Calculated properties

- tetragonal red lead: AM05 atomic volume 19.0 A^3/atom; vs expt.: volume 18.20 Å³/atom (293 K, diffraction)
- ErAu (space group Pm-3m): BEEF-vdW atomic volume 23.1 A^3/atom; vs expt.: volume 21.94 Å³/atom (diffraction)
- HfAu (space group P4/nmm): r2SCAN meta-GGA a-axis length 3.488 Å, lattice parameter c 6.331 Å; vs expt.: a = 3.46 Å (TiCu type (B11))
- B2 YAg, geometry: r2SCAN: RPA atomisation energy per atom 3.81 eV/atom
- cesium triborate (space group P212121): HSE06 hybrid DFT calculated smallest direct band-gap energy Eg,dir 7.08 eV; vs expt.: optical gap 7.42 eV (absorption edge)
- huebnerite manganese tungstate: PBE+U (remark: without LO-TO splitting) highest optical phonon frequency at Γ 850 cm^-1; vs expt.: highest zone-centre phonon 885 cm⁻¹ (wolframite, 298 K, highest Raman-active mode, Ag; infrared modes not listed, Raman spectroscopy)
- pyrochlore neodymium zirconate: LAK atomic volume 14.3 A^3/atom; vs expt.: volume 13.86 Å³/atom (diffraction)
- B20 cobalt monosilicide: BEEF-vdW bulk elastic modulus 216 GPa; vs expt.: bulk modulus 207 GPa
- orthorhombic platinum monogermanide: r2SCAN meta-GGA heat of formation -0.48 eV/atom; vs expt.: formation enthalpy -90.79 kJ/mol (direct synthesis calorimetry)
- antimonselite (antimony selenide), geometry: r2SCAN-rVV10: HISS calculated band-gap energy 1.61 eV; vs expt.: band gap 1.16 eV (indirect, optical absorption threshold)
- reedmergnerite (NaSi3BO8): PBE0 bulk elastic modulus 73 GPa; vs expt.: bulk modulus 69.8 GPa (triclinic feldspar, B ordered in T1o, single crystal, 300 K, high-pressure single-crystal X-ray diffraction)
- europium orthovanadate (space group I41/amd): r2SCAN+D3 net magnetic moment μ 1.00 μB per atom
- calcium metagermanate perovskite (space group Pnma): rev-vdW-DF2 a-axis length 5.330 Å, unit cell dimension b 7.489 Å, lattice parameter c 5.286 Å; vs expt.: a = 5.27 Å (single crystal, 295 K, single-crystal XRD, on the paper's own axes)
- Li2SO4·H2O (space group P21): rev-vdW-DF2 heat of formation -1.70 eV/atom; vs expt.: formation enthalpy -411.57 kcal/mol for Li2SO4(H2O), or -1.7847 eV/atom (298 K)
- BaZnF4 (space group Cmc21): r2SCAN+D3 optical dielectric constant 2.42
- trippkeite copper(II) metaarsenite: PBE+D3 (remark: without LO-TO splitting) highest optical phonon frequency at Γ 741 cm^-1; vs expt.: highest zone-centre phonon 810 cm⁻¹ (micro-Raman)
- D88 Zr5Si3: PET-MAD (a learned potential that was trained on r2SCAN), at its own relaxed structure and not DFT's atomic volume 19.4 A^3/atom; vs expt.: volume 18.71 Å³/atom (diffraction)
- rock-salt lithium chloride: BLYP static relative permittivity 28.1; vs expt.: static permittivity 11.05 (NaCl type)
- CsSc(SeO3)2 (space group Pnma): PBE0 calculated band-gap energy 6.65 eV; vs expt.: optical gap 5.2 eV (298 K, UV-vis diffuse reflectance)
- cerium vanadate (space group I41/amd): HSEsol, Reuss's bound, as under hydrostatic pressure bulk elastic modulus 122 GPa; vs expt.: bulk modulus 125 GPa (zircon, powder, 300 K, high-pressure synchrotron XRD)
- zircon-type lutetium phosphate: RPBE isotropic shear modulus 61.4 GPa, isotropic Young's modulus 158 GPa, ν_iso 0.286, C11 214 GPa, C12 24.1 GPa, C13 88.7 GPa; vs expt.: shear modulus 73.3 GPa (Hill average of elastic constants measured by Brillouin scattering), Young's modulus 192.1 GPa (Hill average of elastic constants measured by Brillouin scattering), Poisson's ratio 0.31 (Hill average of elastic constants measured by Brillouin scattering), C11 320 GPa (Brillouin scattering), C12 36 GPa (Brillouin scattering), C13 115 GPa (Brillouin scattering)
- SnP2S6 (space group R3): r2SCAN+rVV10, corrected for spin-orbit coupling heat of formation -0.37 eV/atom
- wurtzite-stannite Cu2CdGeS4 (space group Pmn21): r2SCAN+D4 calculated smallest direct band-gap energy Eg,dir 0.86 eV; vs expt.: band gap 2.0 eV (wurtz-stannite, 300 K, average or recommended value)
- cristobalite-type boron phosphate (space group I-4): B3LYP a-axis length 4.442 Å, lattice parameter c 6.687 Å; vs expt.: a = 4.34, c = 6.65 Å (tetragonal, ordered low-cristobalite superstructure, 293 K, powder X-ray diffraction with LaB6 standard)